First-principles data

## SnTeI6 [C2/m, #12]
r²SCAN+rVV10 results
Sn 5s orbital occupancy per atom: 1.6
occupied Sn 5s band centre relative to EF: -6.90 eV
Sn 5p orbital occupancy per atom: 2.0
Te 5s orbital occupancy per atom: 2.0
occupied Te 5s band centre relative to EF: -11.81 eV
Te 5p orbital occupancy per atom: 3.5

## Pt3In2Sb [Cmcm]
r²SCAN results
mean Bader basin volume V_Bader of Pt: 22.4 Å³
mean Bader basin volume V_Bader of In: 17.6 Å³
mean Bader basin volume V_Bader of Sb: 19.8 Å³

## Li3CaCuN2 [Imma]
r²SCAN results
mh* along a: 0.59 m_e
hole eff. mass (b direction): 3.6 m_e

## NaTl3(SeO3)2 [P-3m1]
r²SCAN results
cell volume per atom: 18.8 Å³ per atom

## MnRh5Ga4 [P4/mmm, #123]
r²SCAN results
mean Bader basin volume V_Bader of Mn: 10.5 Å³
mean Bader basin volume V_Bader of Rh: 16.5 Å³
mean Bader basin volume V_Bader of Ga: 10.8 Å³

## CuMnTe4 [P21/c, #14]
r²SCAN+rVV10 results
calculated energy band gap: 0.00 eV

## aluminum orthoarsenate [Cmmm, #65]
r²SCAN results
energy separation between the two highest valence bands: 0.72 eV

## Pd6Cu5Ag [Cmmm]
r²SCAN results
Pd 4d contribution to N(EF) in states per eV per Pd atom: 0.44
Cu 3d contribution to N(EF) in states per eV per Cu atom: 0.20
Ag 4d contribution to N(EF) in states per eV per Ag atom: 0.082

## Sr2CuAg3 [Fmmm, #69]
r²SCAN results
interband ε2 at 0.5 eV: 42
interband ε2 at 0.75 eV: 16
interband ε2 at 1 eV: 7.4
interband ε2 at 1.25 eV: 13
interband ε2 at 1.5 eV: 17
interband ε2 at 2 eV: 12

## Ti4VFe [C2/m, #12]
r²SCAN results
calculated energy band gap: 0.00 eV

## silver(II) fluorosulfate [P-1, #2]
r²SCAN+rVV10 results
TMF: 73 K
ΘCW: -73 K
spin-wave bandwidth: 38 meV
highest magnon speed: 28 km s⁻¹
expt.: AgS2O6F2 (P21/c): Curie-Weiss temperature 34.1 K

## Y3Pt4Ga2 [C2/m, #12]
r²SCAN results
Re(ε) at 633 nm: -4.7
ε2 at 633 nm: 12

## Pt2CrSe6 [C2/m, #12]
r²SCAN+rVV10 results
density of states at the Fermi level: 0.40 per eV per atom

## YPdIn [P-62m, #189]
r²SCAN results
E_f: -0.90 eV per atom

## Ba2CuO2Cl [R-3m, #166]
r²SCAN results
electric field gradient Vzz at Cl: 0.22 ×10²¹ V/m²
EFG asymmetry parameter η at the Cl site: 0.00
magnitude of the Cl quadrupole coupling constant: 0.437 MHz
highest Cl NQR frequency: 0.218 MHz

## LaAgPF [P4/nmm, #129]
r²SCAN results
P 3p orbital occupancy per atom: 4.0
centroid of the occupied P 3p PDOS (E_VBM = 0): -2.61 eV
F 2p orbital occupancy per atom: 5.5
centroid of the occupied F 2p PDOS (E_VBM = 0): -7.10 eV

## Nb2Co2InBi [I-42d]
r²SCAN results
slope of Eg versus pressure: 3.1 meV/GPa
calculated bandgap volume deformation potential αV: -0.49 eV
calculated rate of change of the minimum vertical gap with the natural logarithm of volume: -0.48 eV
B: 156 GPa

## InZrS2 [P-3m1, #164]
r²SCAN results
calculated energy band gap: 0.00 eV

## C8H24As6BiN2RbS12 [R-3, #148]
r²SCAN+rVV10 results
mean atoms-in-molecules (AIM) charge on Rb: 0.85 e
mean atoms-in-molecules (AIM) charge on Bi: 1.39 e
mean atoms-in-molecules (AIM) charge on C: 0.22 e
mean atoms-in-molecules (AIM) charge on As: 0.86 e
mean atoms-in-molecules (AIM) charge on N: -1.06 e
mean atoms-in-molecules (AIM) charge on H: 0.08 e

## CdVI4 [C2/m, #12]
r²SCAN+U+rVV10 shifted to the HSE06 gap results
refractive index at 589 nm normal to the bc plane: 2.25
refractive index for 589 nm light polarised parallel to the b-axis: 2.33
real part of the refractive index for E ∥ c at 589 nm: 2.36

## Ti2PdPt9 [P4/mmm, #123]
r²SCAN results
ρ × λ (worst axis): 18.4 ×10⁻¹⁶ Ω m²

## Li2PbNiO4 [Imma, #74]
r²SCAN+U results
cell volume per atom: 10.4 Å³ per atom

## SrRh2F11 [I4/mcm, #140]
r²SCAN results
effective mass of holes in the a–b plane: 6.0 m_e

## Zr8In [I4/mmm, #139]
r²SCAN results
interband ε2 at 0.5 eV: 107
interband ε2 at 0.75 eV: 73
interband ε2 at 1 eV: 60
interband ε2 at 1.25 eV: 36
interband ε2 at 1.5 eV: 28
interband ε2 at 2 eV: 20